{"formula": "Hf2Zr2O", "sg": "P4/mmm", "xc": "r²SCAN", "bulk modulus [GPa]": 138}
{"formula": "Sc3Al5O12", "sg": "Ia-3d", "xc": "r²SCAN", "bulk modulus [GPa]": 194}
{"formula": "Fe10O11", "sg": "P-1", "xc": "r2SCAN+U", "bulk modulus [GPa]": 164}
{"formula": "Ti4Ta2C5", "sg": "C2", "case": "non-spin-polarized", "xc": "r²SCAN", "bulk modulus [GPa]": 237}
{"formula": "ZnTiF6", "sg": "R-3", "xc": "r²SCAN", "bulk modulus [GPa]": 20}
{"formula": "Y2P4O13", "sg": "C2221", "xc": "r²SCAN", "bulk modulus [GPa]": 76}
{"formula": "NaYMnWO6", "sg": "P21", "xc": "r²SCAN", "bulk modulus [GPa]": 132}
{"formula": "Ag2HgSiTe3Se", "sg": "Cm", "xc": "r2SCAN+rVV10", "bulk modulus [GPa]": 38}
{"formula": "SiP", "sg": "P63/mmc", "xc": "r²SCAN", "bulk modulus [GPa]": 32}
{"formula": "Mg4ZnO5", "sg": "C2/m", "xc": "r²SCAN", "bulk modulus [GPa]": 171}
{"formula": "Mn3FeCo4", "sg": "P4/mmm", "xc": "r²SCAN", "bulk modulus [GPa]": 205}
{"formula": "NaH", "sg": "Fm-3m", "xc": "r²SCAN", "bulk modulus [GPa]": 24, "observed": "bulk modulus = 19.4 GPa (powder, high-pressure X-ray diffraction)"}
{"formula": "NaAlSe2", "sg": "I4/mcm", "xc": "r²SCAN", "bulk modulus [GPa]": 32}
{"formula": "cubic perovskite SrNiO3", "xc": "r²SCAN", "bulk modulus [GPa]": 158}
{"formula": "Nb2GeC MAX phase", "xc": "r²SCAN", "bulk modulus [GPa]": 206}
{"formula": "La3Mn4Sn4", "sg": "Immm", "xc": "r²SCAN", "bulk modulus [GPa]": 66}
{"formula": "Cr3GeC", "sg": "Cmcm", "xc": "r²SCAN", "bulk modulus [GPa]": 140}
{"formula": "zincblende MgTe", "xc": "r2SCAN+rVV10", "bulk modulus [GPa]": 38}
{"formula": "Hg3BeS4", "sg": "I-42m", "xc": "r²SCAN", "bulk modulus [GPa]": 67}
{"formula": "NiSbAs", "sg": "Pmn21", "xc": "r²SCAN", "bulk modulus [GPa]": 109}
{"formula": "Mg2SeS", "sg": "R3m", "xc": "r²SCAN", "bulk modulus [GPa]": 54}
{"formula": "Nb3P2", "sg": "Pnma", "xc": "r²SCAN", "bulk modulus [GPa]": 204}
{"formula": "Sr3Al3N5", "sg": "P-1", "xc": "r²SCAN", "bulk modulus [GPa]": 113}
{"formula": "HfTa2B4", "sg": "Immm", "xc": "r²SCAN", "bulk modulus [GPa]": 284}